Experimentally, InP (F-43m) has a volume of 25.41 Å³/atom (diffraction). With GFN1-xTB (tight binding), we obtain for WZ indium monophosphide a volume of 26.7 Å³ per atom. With r2SCAN meta-GGA, we obtain for a sheet of In4TeSeS2 (-1% uniaxial strain in its plane, at right angles to a shortest lattice vector) a theoretical smallest direct gap of 1.863 eV. With DFT (PBE), we obtain for a sheet of MoSSe a lattice constant a of 3.252 Å, a mean distance to the nearest neighbour of 2.459 Å and a height between the outermost atoms of 3.233 Å. With r2SCAN meta-GGA, we obtain for WMoN2 (Pmm2) a density of states within about 0.2 eV of the Fermi level of 0.505 states/eV per atom.